DFT results

* ordered Cd0.5Zn0.5Se (space group R3m, no. 160): MACE-MPA-0 (machine-learned potential) volume 27 Å³ per atom
* B2 NiSi (space group Pm-3m): optB86b-vdW volume 11 Å³ per atom [observed: NiSi (Pnma): volume 12.09 Å³/atom (diffraction)]